In the lab, TiCoSb (F-43m) shows a Young's modulus of 196 GPa (sound velocities). When half-Heusler TiCoSb (space group F-43m) is calculated with DFT (LDA), the shear modulus of a randomly oriented polycrystal is 85.3 GPa, the Young's modulus of a randomly oriented polycrystal is 219 GPa, the isotropic Poisson's ratio is 0.283, the elastic constant C11 is 304 GPa, the elastic constant C12 is 100 GPa and the elastic constant C13 is 100 GPa.
In the lab, BiCuOSe (P4/nmm) shows a Young's modulus of 76.5 GPa (tetragonal, ZrSiCuAs type) and a Poisson's ratio of 0.25 (298 K). When BiCuOSe (space group P4/nmm) is calculated with RPBE, the shear modulus of a randomly oriented polycrystal is 24.1 GPa, the Young's modulus of a randomly oriented polycrystal is 64.5 GPa, the isotropic Poisson's ratio is 0.339, the elastic constant C11 is 123 GPa, the elastic constant C12 is 50.1 GPa and the elastic constant C13 is 45.6 GPa.